Computed values

compound  space group  case  theory  mean atomic volume [Å³/atom]  measured
titanium tin platinum sulfide TiSnPtS₆  R3, rhombohedral  ε_biax = -1.2% in the (0001) plane  LDA  19.4  -
intermetallic Li₅AgCu₄  Cmmm, orthorhombic  [100] axis strained uniaxially by -0.75%  GGA-PBEsol  13.4  -
intermetallic Mo₃Rh  Immm, orthorhombic  -  r²SCAN  15.2  -
ordered BaScAgSe₀.₅S₂.₅  Cm, monoclinic  -  r²SCAN  23.6  -
Ga₄NP₂As  Pmm2, orthorhombic  -  vdW-DF2  20.8  -
Hg₅MgSe₄Te₂  P3m1, trigonal  -  LDA  29.6  -
Cs4Cu4Te3Se  Cm  -  GGA-PBEsol  39.2  -
titanium molybdenum nitride TiMo₃N₄  P-3m1, trigonal  -  N12  9.6  -
CdHOBr  P6₃mc, hexagonal  ε_biax = +4.5% in the (0001) plane  SevenNet-0+D3(BJ) (machine-learned potential)  16.8  -
intermetallic TiTaIn₂  P4/mmm, tetragonal  -  MACE-MPA-0 (machine-learned potential)  19.2  -
K3Rh3TeSe5  Cm  -  HSE  23.6  -
intermetallic Ni₂CuAl  Pmmm, orthorhombic  -  MACE-MPA-0 (machine-learned potential)  11.7  -
ordered Cd₀.₇₅Hg₀.₂₅S₀.₅Se₀.₅  R3m, rhombohedral  ε_biax = +2% in the (10-10) plane  Stillinger-Weber (force field)  27.0  -
intermetallic Hf₂WAu  P4/mmm, tetragonal  -  LDA  17.9  -
Pb4MgS5  R-3m  at 0.5 GPa  GGA-PBEsol  23.9  -
intermetallic Au₃Ag₂  C2/m, monoclinic  -  WC  17.2  -
ordered BiSbSTe₁.₅Se₀.₅  Cm, monoclinic  -  rVV10  31.1  -
fergusonite LuNbO4  C2/c  -  GGA-PBEsol  11.7  -
AlB4N5  I-4  at 8 GPa  GFN1-xTB (tight binding)  6.7  -
ordered SnS₀.₄Se₀.₄Te₀.₂  R3m, rhombohedral  -  HSE  27.5  -
PbMg₂SiSb₄  I-4, tetragonal  ε_biax = -0.8% in the (001) plane  PET-MAD-S 1.6+D3(BJ) (machine-learned potential)  32.4  -
intermetallic IrPt₃  Cmmm, orthorhombic  -  HSE  14.8  -
Sn₂GePb₉  P3m1, trigonal  -  r²SCAN  39.0  -
iridium germanide Ir₃Ge  I4/mcm, tetragonal  -  LDA  14.1  -
intermetallic HfAu₄  I4/m, tetragonal  [001] axis strained uniaxially by +0.5%  GGA-PBEsol  17.4  -
ordered SrAg₂GaSn₀.₅Si₀.₅  C2, monoclinic  -  HSE  22.8  -
intermetallic PtCu  P4mm, tetragonal  -  OFR2  13.3  -
intermetallic NbPt₃Zn₂  P4/mmm, tetragonal  -  r²SCAN  14.8  -
intermetallic SrZn₂  I4₁/amd, tetragonal  -  HSE  26.5  SrZn2 (Imma): volume = 24.28 Å³/atom (diffraction)
platinum palladium nickel silicide PtPdNi₂Si₂  P4mm, tetragonal  -  WC  12.6  -
magnesium yttrium scandium nitride MgY₂ScN  P4/mmm, tetragonal  -  TM  21.4  -
NbSrNO₂  I4cm, tetragonal  -  SevenNet-0 (machine-learned potential)  13.7  -